According to PET-OMat-S (machine-learned potential), Cu2HgSiS4 (space group Pmn21) has an atomic volume of 19.7 Å3/atom.
According to PBEsol, a (100)-oriented monoclinic GeK2MgS4 surface (space group C2) (7.1 Å thick film) has a surface formation energy of 0.14 J m-2.
According to PBEsol, neutral Cu_i in tetragonal Al6GaN8Y (space group P-42m) (32-atom cell, μ_i = μ_i(pure element)) has a defect formation enthalpy ΔH_f of 5.16 eV.
According to PBEsol, a (001) film of Sc3Ga2N5 (about 8 Å thick ({110} on the underlying cubic axes), with As for the outermost N) has a work function Φ of 4.54 eV.
At the AM05 level, Sb_Hf (15-fold site) in hexagonal Hf5Si3 (space group P63/mcm) (1 out of 20) (remark: doubtful: it includes the strain energy of another functional's geometry) shows a substitution energy E_sub of 2.74 eV.
At the SG4 level, a (100)-oriented tetragonal O2Sc2Sn surface (space group I4/mmm) (7.1 Å thick film) shows a N(E) within ~0.2 eV of E_F of 0.276 states/eV per atom.
According to GW (G0W0@r2SCAN), Mg_Li in cubic Li3O4Ta (space group I-43m) (1 out of 12) has a calculated max. energy gap near E_F of 4.416 eV and a calculated E_LUMO − E_HOMO of 1.127 eV. When undoped Li3O4Ta (alloy, Fm-3m) is measured, the band gap is 4.65 eV.
At the r2SCAN+D3(BJ) level, the (100) surface of Mg2C3 (space group C2/m) (18.6 Å film) (remark: doubtful: it includes the strain energy of another functional's geometry) shows a surface formation energy of 2.08 J m-2.
According to optB88-vdW, Li substituting for Ga in Mg6ZnGa (space group I4/mmm) (1 in 5) has a N(E) within ~0.4 eV of E_F of 0.357 states/eV per atom.
According to mBEEF, neutral V_Si (site 1 of 8) in triclinic ordered Si0.5Ge0.1875Sn0.3125 (space group P1) (32-atom cell, μ_i = μ_i(pure element)) (remark: doubtful: it includes the strain energy of another functional's geometry) has a defect formation enthalpy ΔH_f of 2.22 eV.
At the r²SCAN level, the (010) surface of CaRh2B2 (space group Fddd) (4.6 Å film) shows a N(E) within ~0.2 eV of E_F of 0.409 states/eV per atom.
At the evGW0@PBEsol level, irarsite (IrAsS) (space group P213) shows a calculated band gap of 2.00 eV.
According to r2SCAN-L, Hf_Ti in tetragonal PdTiZr (space group I4mm) (1 out of 9) (remark: doubtful: it includes the strain energy of another functional's geometry) has a substitution energy E_sub of -0.10 eV.
At the PET-OMAD-S (machine-learned potential) level, Ru_Pt in rhombohedral PtTe (space group R-3m) (1 out of 14) (remark: doubtful: it includes the strain energy of another functional's geometry) shows a substitution energy E_sub of 1.49 eV.
According to HSE06, B_Al in zinc-blende AlSb (1 out of 27) has a calculated max. energy gap near E_F of 1.358 eV and a calculated E_LUMO − E_HOMO of 1.358 eV. Measurements on undoped AlSb (F-43m) find a band gap of 1.62 eV (300 K).
According to EAM (force field), tetragonal Co2MgZr3 (space group P4/mmm) (remark: without LO-TO splitting) has a highest phonon wavenumber at q = 0 (without LO–TO splitting) of 291 cm⁻¹.